CrVO3F [Amm2] by PBE+U → volume 11 Å³ per atom
NaMn2CrO6 [P6_3/mcm] by r2SCAN+rVV10 → volume 12 Å³ per atom
MgMoO4 [Amm2] by HSE06 → volume 28 Å³ per atom [measured: MgMoO4 (C2/m): volume 13.23 Å³/atom (293 K, diffraction)]
HgW2Se4 [Pmm2] by r2SCAN+rVV10 → volume 25 Å³ per atom
Rh2FeSb [I4/mmm] by PBE → volume 15 Å³ per atom
WRePt2 [Cmcm] by r²SCAN → volume 15 Å³ per atom
CsAuTiTeSe2 [Cmcm] by r2SCAN+rVV10 → volume 28 Å³ per atom
PdPb2 [I4/mcm] by r²SCAN → volume 24 Å³ per atom [measured: volume 22.95 Å³/atom (diffraction)]